{"formula": "GaAgOS", "sg": "P21/c", "xc": "DFT (LDA)", "calculated smallest direct gap [eV]": 0.635}
{"formula": "Zn3Hg3CdTe7", "sg": "R3m", "xc": "hybrid DFT (HSE06)", "calculated smallest direct gap [eV]": 0.758, "median energy of the optical transitions [eV]": 4.388}
{"formula": "C2H8N2", "sg": "P21/c", "case": "at 1 GPa", "xc": "HSE06+D3", "calculated smallest direct gap [eV]": 5.923}
{"formula": "SnGeSe2", "sg": "Pm", "case": "+1.5% axial strain in the [010] direction", "xc": "HSE06@PBE", "calculated smallest direct gap [eV]": 1.389}
{"formula": "TiLi2Ag2S4", "sg": "I-42m", "xc": "hybrid DFT (HSE06)", "calculated smallest direct gap [eV]": 3.228, "median energy of the optical transitions [eV]": 5.923}
{"formula": "HfPb2O4", "sg": "I4/mmm", "xc": "DFT (PBEsol)", "calculated smallest direct gap [eV]": 1.831}
{"formula": "Sc2Sr2O5", "sg": "P4/mmm", "case": "under uniaxial strain of -3% in the [100] direction, other dimensions fixed", "xc": "hybrid DFT (HSE06)", "calculated smallest direct gap [eV]": 3.548, "energy relative to the unstrained cell [meV/atom]": 7.533, "uniaxial stress, positive in tension [GPa]": -5.144}
{"formula": "AgScCs2Br6", "sg": "Fm-3m", "xc": "DD-r2SCANH", "calculated smallest direct gap [eV]": 5.457}
{"formula": "BiAsTe3", "sg": "R3m", "xc": "r2SCAN+D3(BJ)", "calculated smallest direct gap [eV]": 0.547}
{"formula": "Pb7STe6", "sg": "R-3m", "case": "under 8 GPa", "xc": "hybrid DFT (HSE06)", "calculated smallest direct gap [eV]": 0.686}
{"formula": "CSe2", "sg": "R-3c", "xc": "DFT (LDA)", "calculated smallest direct gap [eV]": 2.480}
{"formula": "CO2-III", "sg": "Cmce", "xc": "HISS", "calculated smallest direct gap [eV]": 9.778, "hole mass (harmonic mean over directions) [m_e]": 2.879}
{"formula": "Mo2ZrSe8", "sg": "P-3m1", "xc": "DFT (LDA)", "calculated smallest direct gap [eV]": 0.325}
{"formula": "Ge3Si3N8", "sg": "R3", "case": "(0001) plane strained biaxially by +1.5%, remaining dimensions unchanged", "xc": "DD-r2SCANH", "calculated smallest direct gap [eV]": 4.828}
{"formula": "In2Cu2Te3S", "sg": "C2", "case": "+1.6% axial strain in the [001] direction", "xc": "GW (G0W0 from HSE06)", "calculated smallest direct gap [eV]": 0.955}
{"formula": "Cd2Pb2SeTe3", "sg": "Amm2", "xc": "r2SCANh", "calculated smallest direct gap [eV]": 1.679, "median energy of the optical transitions [eV]": 4.374}
{"formula": "Al2Ga3As4Sb", "sg": "Cm", "xc": "hybrid DFT (HSE06)", "calculated smallest direct gap [eV]": 1.533}
{"formula": "MoV2O8", "sg": "Cmm2", "case": "-1.5% axial strain in the [100] direction", "xc": "evGW0@PBEsol", "calculated smallest direct gap [eV]": 2.992}
{"formula": "KHF2", "sg": "P63/mmc", "xc": "hybrid DFT (HSE06)", "calculated smallest direct gap [eV]": 8.663, "shear modulus (Hill average) [GPa]": 5.56, "Young's modulus (Hill average) [GPa]": 15.39, "elastic constant C11 [GPa]": 29.39, "elastic constant C12 [GPa]": 14.97, "elastic constant C13 [GPa]": 17.66}
{"formula": "wolframite-type WMgO4", "sg": "P2/c", "case": "(001) plane strained biaxially by +1%, remaining dimensions unchanged", "xc": "M06-SX", "calculated smallest direct gap [eV]": 5.644, "experiment": "unstrained WMgO4 (wolframite, P2/c): band gap = 4.06 eV (direct, optical absorption)"}
{"formula": "4H-ZnS", "sg": "P63mc", "xc": "PBE0", "calculated smallest direct gap [eV]": 4.230, "experiment": "band gap = 3.85 eV (4H)"}
{"formula": "open-framework Si (Si24)", "sg": "Cmcm", "xc": "DFT (r2SCAN)", "calculated smallest direct gap [eV]": 0.780, "experiment": "smallest direct gap = 1.51 eV (single crystal, optical absorption)"}
{"formula": "Bi4Sr4K2RbCs", "sg": "I4mm", "case": "(001) plane strained biaxially by +1.6%, remaining dimensions unchanged", "xc": "GLLB-SC", "calculated smallest direct gap [eV]": 2.157}
{"formula": "CdBe3S4", "sg": "P-43m", "xc": "DD-r2SCANH", "calculated smallest direct gap [eV]": 4.648}